First-principles data

compound; symmetry; case; functional; result; expt.
B20 nickel monosilicide; #198; -; PBE; "lattice parameter a 4.518 Å; ρ_calc 6.249 g/cm^3; mean NN distance 2.365 Å"; NiSi (Pnma): density = 5.93 g/cm³
CaCH2O3Cl; C2/m; +1% biaxial strain in the (001) plane; PBEsol; "lattice parameter a 9.871 Å; b lattice parameter 7.329 Å; unit-cell edge length c 6.949 Å; ρ_calc 2.442 g/cm^3; mean NN distance 1.417 Å; minimum distance from O to its nearest neighbors 1.000 Å"; CaCH2O3Cl (C2/m): b = 7.38 Å (single crystal, 297 K, single-crystal X-ray diffraction, on the paper's own axes)
C54 titanium disilicide; -; +2.4% uniaxial strain parallel to [010]; PBE; "lattice parameter a 4.796 Å; b lattice parameter 8.460 Å; unit-cell edge length c 8.553 Å; ρ_calc 3.983 g/cm^3; mean NN distance 2.543 Å; minimum distance from Si to its nearest neighbors 2.534 Å"; "TiSi2 (Fddd): a = 4.8, b = 8.27, c = 8.55 Å (quoted from Rosenkranz and Frommeyer, on the paper's own axes); unstrained TiSi2 (Fddd): density = 4.043 g/cm³"
LiF; Fm-3m; -; PBE; "lattice parameter a 4.059 Å; ρ_calc 2.576 g/cm^3; mean NN distance 2.030 Å; minimum distance from Li to its nearest neighbors 2.030 Å; maximum first-shell bond length around lithium 2.030 Å"; a = 4.02 Å (sodium chloride structure, 298 K), density = 2.64 g/cm³ (single crystal, 295.4 K)
Al2Eu3Ge4O14; #150; -; PBE+U; "lattice parameter a 8.378 Å; unit-cell edge length c 4.999 Å"; -
disilicon dinitride oxide; #36; -2% uniaxial strain parallel to [100]; PBE; "lattice parameter a 8.786 Å; b lattice parameter 5.582 Å; unit-cell edge length c 4.907 Å; ρ_calc 2.765 g/cm^3; mean NN distance 1.671 Å; minimum distance from Si to its nearest neighbors 1.630 Å"; "Si2N2O (Cmc21): a = 8.872, b = 5.492, c = 4.849 Å (diffraction, on the paper's own axes); unstrained Si2N2O (sinoite, Cmc21): density = 2.84 g/cm³ (calculated density)"
TiSnPb2S6; #25; -; rVV10; "lattice parameter a 4.528 Å; b lattice parameter 9.730 Å; unit-cell edge length c 5.953 Å; ρ_calc 4.896 g/cm^3; mean NN distance 2.482 Å; smallest separation between any lead atom and another atom 2.913 Å"; -
ordered Ga0.875Al0.125As; #6; -; r2SCAN; "lattice parameter a 6.589 Å; b lattice parameter 7.992 Å; unit-cell edge length c 6.919 Å; ρ_calc 5.080 g/cm^3; mean NN distance 2.451 Å; conventional unit-cell parameter β 90.00 °"; -
GeSiCSn; #156; at 1 gigapascals; rev-vdW-DF2; "lattice parameter a 3.338 Å; unit-cell edge length c 15.07 Å; ρ_calc 5.284 g/cm^3; mean NN distance 2.172 Å; minimum distance from C to its nearest neighbors 1.896 Å; maximum first-shell bond length around carbon 2.101 Å"; -
SnCdO2; #36; -; rVV10; "lattice parameter a 4.599 Å; b lattice parameter 5.107 Å; unit-cell edge length c 10.80 Å; ρ_calc 6.886 g/cm^3; mean NN distance 2.159 Å"; -
Ba2BiNbO6; P4/mmm; at 12 GPa; PBE; "lattice parameter a 4.208 Å; unit-cell edge length c 8.378 Å; ρ_calc 7.527 g/cm^3; mean NN distance 2.213 Å; minimum distance from Nb to its nearest neighbors 1.904 Å; maximum first-shell bond length around niobium 2.104 Å"; -
TiHf2N3; #12; -1% uniaxial strain parallel to [001]; PBEsol; "lattice parameter a 13.62 Å; b lattice parameter 3.141 Å; unit-cell edge length c 6.165 Å; ρ_calc 11.56 g/cm^3; mean NN distance 2.166 Å; minimum distance from Ti to its nearest neighbors 2.127 Å"; -
ordered In0.5Ga0.5N; #156; +0.5% uniaxial strain parallel to [0001]; PBEsol; "lattice parameter a 3.347 Å; unit-cell edge length c 11.04 Å; ρ_calc 6.591 g/cm^3; mean NN distance 2.012 Å; minimum distance from N to its nearest neighbors 1.930 Å; maximum first-shell bond length around nitrogen 2.173 Å"; -
ZnSO4; F-43m; at 1.5 GPa; r2SCAN; "lattice parameter a 7.732 Å; ρ_calc 2.320 g/cm^3; mean NN distance 1.528 Å"; ZnSO4 (orthorhombic, Pnma) at ambient pressure: density = 3.8 g/cm³ (298 K)
BaCd2S3; Cmmm; at 1 GPa; PBEsol; "lattice parameter a 5.182 Å; b lattice parameter 15.09 Å; unit-cell edge length c 4.059 Å; ρ_calc 4.798 g/cm^3; mean NN distance 2.625 Å; minimum distance from Ba to its nearest neighbors 3.229 Å"; -
cadmium germanium nitride; #156; biaxial ε∥ = +1%, (0001) plane; PBE; "lattice parameter a 3.360 Å; unit-cell edge length c 5.794 Å; ρ_calc 6.245 g/cm^3; mean NN distance 1.956 Å; out-of-plane strain ε⊥ for the (0001) orientation -0.532 %"; -
ordered MoSe0.75Te1.25; #6; -; rev-vdW-DF2; "lattice parameter a 5.967 Å; b lattice parameter 3.447 Å; unit-cell edge length c 13.70 Å; ρ_calc 7.418 g/cm^3; mean NN distance 2.624 Å; conventional unit-cell parameter β 90.03 °"; -
Fe4AuC2P; I4/mcm; -; PBE; "lattice parameter a 5.316 Å; unit-cell edge length c 12.18 Å"; -
Sn4Cu2AuCo; #156; at 1.5 gigapascals; PBE; "lattice parameter a 4.107 Å; unit-cell edge length c 10.58 Å; ρ_calc 9.215 g/cm^3; mean NN distance 2.616 Å; minimum distance from Co to its nearest neighbors 2.515 Å; maximum first-shell bond length around cobalt 2.694 Å"; -
ZrHf2Se4Te2; #156; -; r2SCAN+D3(BJ); "lattice parameter a 3.815 Å; unit-cell edge length c 19.20 Å; ρ_calc 6.991 g/cm^3; mean NN distance 2.742 Å; minimum distance from Te to its nearest neighbors 2.852 Å; maximum first-shell bond length around tellurium 2.853 Å"; -
AlNb4C3; #194; -; PBE; "lattice parameter a 3.146 Å; unit-cell edge length c 24.29 Å; ρ_calc 6.935 g/cm^3; mean NN distance 2.285 Å"; a = 3.12, c = 24.12 Å (MAX phase), density = 7.06 g/cm³ (theoretical density from lattice parameters)
Zr6Ba2BCl17; #87; -; PBEsol; "lattice parameter a 11.45 Å; unit-cell edge length c 9.848 Å; ρ_calc 3.693 g/cm^3; mean NN distance 2.527 Å; minimum distance from Zr to its nearest neighbors 2.281 Å; maximum first-shell bond length around zirconium 2.643 Å"; a = 11.473, c = 9.881 Å (diffraction)
V2Nb2BaO11; #166; -; PBE+U; "lattice parameter a 5.650 Å; unit-cell edge length c 28.54 Å"; -
CrRb2Si3O9; #1; -; PBE+U; "lattice parameter a 7.786 Å; b lattice parameter 7.799 Å; unit-cell edge length c 7.810 Å"; -